Simulation summary

| formula | space group | system | functional | volume per atom [A^3/atom] | expt. |
|---|---|---|---|---|---|
| Cl2 Cs2 F2 Zn1 | No. 63 | - | r2SCAN+rVV10 | 26 | - |
| Si | C2/c | no spin | DFT (PBE) | 18 | Si (Fd-3m): volume = 20.02 Å³/atom (diffraction) |
| Al1 Co1 Cs1 O4 | No. 33 | - | r2SCAN meta-GGA | 18 | - |
| K2GdAlSe4 | I-42m | - | r2SCAN+rVV10 | 27 | - |
| LiCoNbVO6 | P1 | - | r2SCAN+U | 10 | - |
| La1 Mg1 Si2 | No. 141 | - | r2SCAN meta-GGA | 22 | - |
| Ge1 La1 Li1 | No. 62 | - | HSE06 hybrid DFT | 23 | - |
| As1 Cr1 Ni1 | No. 189 | - | r2SCAN meta-GGA | 13 | volume = 13.09 Å³/atom (diffraction) |
| Ba1 La1 Mn1 O4 | No. 129 | - | r2SCAN+U+rVV10 | 14 | - |
| La1 Ni1 P2 Sc1 | No. 186 | - | r2SCAN meta-GGA | 19 | - |
| Ba3Tm4O9 | R32 | - | r2SCAN meta-GGA | 16 | Ba3Tm4O9 (R3): volume = 16.51 Å³/atom (diffraction) |
| Au3 In1 | No. 194 | nonmagnetic calculation | r2SCAN meta-GGA | 18 | Au3 In1 (Pmmn): volume = 17.98 Å³/atom (diffraction) |